Calculated properties

WMo3S3Te5 (space group Pm) by rev-vdW-DF2 => theoretical E_gap 0.72 eV
cubic LaAlO3 (space group Pm-3m), -1.5% [110] uniaxial strain by DFT (PBE) => volume 11.0 Å3/atom [experimental value: unstrained LaAlO3 (Pm-3m): volume 11.11 Å³/atom (diffraction)]
RbAlSiO4 (space group P6_3), -1.5% [11-20] uniaxial strain by DFT (PBE) => energy difference ΔE with respect to the unstrained lattice 1.158 meV atom⁻¹, tension-positive uniaxial stress -1.362 GPa
ordered Mg0.5Zn0.5Cl2 (space group C2/m), (100) plane strained biaxially by +3.6%, remaining dimensions unchanged by PBE+D3(BJ) => m_e* 0.47 m0